Formula	Symmetry	Case	Functional	Remark	Result	observed
Ca/Ti co-doped rocksalt GaN with 25% Ca and 25% Ti on the cation sites	-	stress-free, one quasi-random Ga24Ca12Ti12N48 cell	r²SCAN	not checked against measurements	cell parameter a 4.472 angstrom	-
zinc and silicon co-doped zinc blende AlN, 25 at.% Zn and 25 at.% Si on the cation sublattice	-	stress-free, one quasi-random Al24Zn12Si12N48 cell	PBEsol	not checked against measurements	cell parameter a 4.368 angstrom	-
Sr and Ge co-doped wurtzite AlN (4.17% and 4.17% of cation sites, respectively)	-	stress-free, one quasi-random Al44Sr2Ge2N48 cell	HSE06	not checked against measurements	cell parameter a 3.139 angstrom; c-axis lattice parameter 5.025 angstrom	-
Mg-substituted perovskite SrTiO3 (1 Mg on Sr sites per 8 formula units)	-	stress-free, space group Amm2, pseudocubic axes a ≤ b ≤ c	PBEsol	not checked against measurements	lattice parameter along the a axis 3.839 angstrom; lattice parameter b 3.918 angstrom; c-axis lattice constant 3.918 angstrom; unit-cell volume per formula unit (V/Z) 58.93 Å³; average bond angle at the anions bridging octahedra 165.3 degrees; largest deviation of α, β or γ from 90° 0.8 degrees	-
Ca and Zr co-doped wurtzite AlN (8.33% and 8.33% of cation sites, respectively)	-	(0001) film at -3% biaxial strain, one quasi-random Al40Ca4Zr4N48 cell	PBEsol	not checked against measurements	cell parameter a 3.117 angstrom; c-axis lattice parameter 5.171 angstrom	-
layered hexagonal GaN (layers constrained to be planar) doped with 12.5% Ca on the cation sublattice and charge-compensated by 4.17% vacancies on the N sublattice	-	stress-free, one quasi-random Ga42Ca6N46 cell	PBEsol	not checked against measurements	cell parameter a 3.390 angstrom; c-axis lattice parameter 4.675 angstrom	-
Hf-substituted perovskite SrTiO3 (1 Hf on Ti sites per 4 formula units)	-	(001) film clamped to the lattice of SrMoO3, space group P1, pseudocubic axes a ≤ b	PBEsol	not checked against measurements; for one orientation of the dopants	lattice parameter along the a axis 3.951 angstrom; lattice parameter b 3.951 angstrom; c-axis lattice constant 3.953 angstrom; unit-cell volume per formula unit (V/Z) 61.70 Å³; average bond angle at the anions bridging octahedra 165.7 degrees; largest deviation of α, β or γ from 90° 0.1 degrees	-
pyrite-type PdSb2	-	-	r²SCAN	-	unit-cell edge length a 6.524 angstrom	a = 6.439 Å (pyrite)
perovskite phase of BaTiO3	-	(001) film at -1% biaxial strain, space group P4mm, pseudocubic axes a ≤ b	LDA	not checked against measurements; functionals give different space groups	lattice parameter along the a axis 3.909 angstrom; lattice parameter b 3.909 angstrom; c-axis lattice constant 4.002 angstrom; unit-cell volume per formula unit (V/Z) 61.14 Å³; average bond angle at the anions bridging octahedra 175.3 degrees	-
wurtzite Al0.67Sc0.33N with Ga on 8.33% of the cation sites	-	(0001) film at +2% biaxial strain, one quasi-random Al28Sc16Ga4N48 cell	LDA	not checked against measurements	cell parameter a 3.313 angstrom; c-axis lattice parameter 4.789 angstrom	-
tetragonal Ti2Ag	I4/mmm	-	r²SCAN	-	unit-cell edge length a 2.932 angstrom; c-axis lattice parameter 11.922 angstrom	a = 2.95 Å (MoSi2 type (C11b))
wurtzite AlN with Mg on 25% of the cation sites and Ta on 12.5% of the cation sites	-	(0001) film at 0% biaxial strain, one quasi-random Al30Mg12Ta6N48 cell	PBEsol	not checked against measurements	cell parameter a 3.226 angstrom; c-axis lattice parameter 5.053 angstrom	-
rutile-phase TiO2 containing 1 Zn in place of Ti and 1 vacant O site per 16 formula units	-	lowest arrangement found, stress-free, space group Cm, the ideal rutile cell's axes a ≤ b	r²SCAN+rVV10	not checked against measurements	lattice parameter along the a axis 4.595 angstrom; lattice parameter b 4.595 angstrom; c-axis lattice constant 2.959 angstrom; unit-cell volume per formula unit (V/Z) 31.23 Å³; largest deviation of α, β or γ from 90° 0.9 degrees	-
tetragonal SrNi2Ge2	I4/mmm	-	r²SCAN	-	unit-cell edge length a 4.147 angstrom; c-axis lattice parameter 10.370 angstrom	a = 4.181, c = 10.251 Å (powder XRD)
zinc blende Al0.83Sc0.17N with Gd on 4.17% of the cation sites	-	stress-free, one quasi-random Al38Sc8Gd2N48 cell	LDA	not checked against measurements	cell parameter a 4.456 angstrom	-
tetragonal Sc2RuIn	P4/mmm	-	PBEsol	-	unit-cell edge length a 3.259 angstrom; c-axis lattice parameter 7.087 angstrom	a = 3.303, c = 7.052 Å (293 K, diffraction)